1. PbTaSe2 (P-6m2, #187): DFT-PBEsol length of lattice vector a 3.423 Å, unit-cell edge length c 9.342 Å [experiment: a = 3.44, c = 9.35 Å (diffraction)]
2. MnGa4 (Im-3m, #229): r2SCAN+rVV10 energy required to separate the solid into free neutral atoms 3.26 eV per atom
3. TiRh (P4/mmm): r2SCAN0 (remark: in its own antiferromagnetic order) net spin moment 0.00 μ_B/atom
4. hübnerite (MnWO4): PBE, under hydrostatic pressure B0 117 GPa [experiment: bulk modulus = 131 GPa (single crystal, high-pressure single-crystal diffraction of Macavei and Schulz)]
5. FeCr2O4 (Fd-3m, #227): MS2 m_spin(Fe) 3.15 Bohr magnetons, m_spin(Cr) 2.36 Bohr magnetons
6. Ca2CuO3 (Immm, #71): HSE06+D3 m_spin(Cu) 0.64 Bohr magnetons [experiment: ordered moment = 0.1 μB (for Cu, approximate value)]
7. perovskite SrGeO3: r2SCAN+D3 length of lattice vector a 3.791 Å
8. hexagonal Pd2Si: DFT-PBEsol V/N 13.9 A^3/atom [experiment: volume = 13.94 Å³/atom (diffraction)]